Calculated properties

RbCl2 (I4/mmm), +3% biaxial strain parallel to (110) by AM05 → mean atomic volume 37.7 Å^3/atom
CaIrGeSn (Cmc2_1), at 2 gigapascals by PET-OMat-S (machine-learned potential) → mean atomic volume 20.5 Å^3/atom
AlNiTi6 (Pm-3) by r2SCAN+rVV10 → mean atomic volume 15.6 Å^3/atom
GaAgSeSO8 (C2/m), C2/m-ordered, unlike-pair fraction 0% by DFT-PBEsol → mean atomic volume 13.0 Å^3/atom
Ag2MgSiS2TeSe (Cc) by DFT-PBEsol → mean atomic volume 24.4 Å^3/atom
Pb3GeSe4 (I4/mmm) by DFT-PBEsol → mean atomic volume 26.8 Å^3/atom
TlSe-type GaInTe2, uniaxially strained by +1% along [100] by MACE-MPA-0 (machine-learned potential) → mean atomic volume 31.5 Å^3/atom
Ga4InP5 (Cm) by DFT-PBEsol → mean atomic volume 21.1 Å^3/atom
Ni6SiC2F6 (P-31m) by rev-vdW-DF2 → mean atomic volume 10.6 Å^3/atom
HgSn3Pb2Te6 (C2/m) by DFT (r2SCAN) → mean atomic volume 32.5 Å^3/atom
RbTl2AsF6 (Fm-3m) by DFT (LDA) → mean atomic volume 18.4 Å^3/atom
Ta2BaS6 (C2/m) by PET-OMat-S (machine-learned potential) → mean atomic volume 27.6 Å^3/atom
Ta2CN (P4/mmm) by MACE-MPA-0 (machine-learned potential) → mean atomic volume 11.0 Å^3/atom
Mn4Ni3Al (Immm) by DFT-PBEsol (remark: doubtful) → mean atomic volume 11.1 Å^3/atom
HgCd3S2Te2 (Pm) by DFT-PBEsol → mean atomic volume 29.4 Å^3/atom
Ag2O (R-3m), +2.4% biaxial strain in the (0001) plane by PET-MAD-S 1.6 (machine-learned potential) → mean atomic volume 14.5 Å^3/atom [measured: unstrained Ag2O (Pn-3m): volume = 17.98 Å³/atom (diffraction)]
La2NAs (P4/nmm) by DFT-PBEsol → mean atomic volume 24.0 Å^3/atom
MgCdZnSe3 (P63mc), at 6 GPa by DFT-PBEsol → mean atomic volume 23.2 Å^3/atom
FeCaF5 (Immm) by DFT-PBEsol (remark: doubtful: it relaxed to a cell whose proportions differ from the given one's by over 8%) → mean atomic volume 14.8 Å^3/atom [measured: FeCaF5 (P21/c): volume = 14.11 Å³/atom (diffraction)]
AlFe4VSi2 (R-3m), R-3m-ordered, unlike-pair fraction 100% by MACE-MPA-0 (machine-learned potential) → mean atomic volume 10.9 Å^3/atom
CuAuSrGe2 (I-4m2) by DFT (r2SCAN) → mean atomic volume 20.0 Å^3/atom
PdCo2GeSi2 (P4/mmm), at 12 gigapascals by PET-OMat-S (machine-learned potential) (remark: doubtful: it relaxed to a cell whose proportions differ from the given one's by over 8%) → mean atomic volume 11.8 Å^3/atom
Zn2Ag3CuSi2S8 (P1), uniaxially strained by -2% along [010] by DFT (r2SCAN) → mean atomic volume 19.9 Å^3/atom
TlSnSbBr6 (P312) by rSCAN → mean atomic volume 38.2 Å^3/atom
Ti2WZr2C5 (R-3m), at 4 gigapascals by CHGNet 0.3.0 (machine-learned potential) → mean atomic volume 11.2 Å^3/atom
beta-Mg2SiO4 by rigid-ion Morse (force field) → mean atomic volume 9.9 Å^3/atom [measured: volume = 9.61 Å³/atom (diffraction)]
Pt2Ta2GeSi (Pmc2_1) by r2SCAN+rVV10 → mean atomic volume 15.4 Å^3/atom
IrSc2Mg (P4/mmm) by revTPSS → mean atomic volume 20.1 Å^3/atom
Al5As4Sb (Imm2), +1.2% biaxial strain parallel to (001) by hybrid DFT (HSE06) → mean atomic volume 24.3 Å^3/atom
Ag6CdGa (P4/mmm) by r2SCAN+SOC → mean atomic volume 17.4 Å^3/atom
Mo2SSe3 (Pmn2_1) by r2SCAN+D3(BJ) → mean atomic volume 19.8 Å^3/atom
MgCd2Se3 (Immm) by DFT-PBEsol → mean atomic volume 21.8 Å^3/atom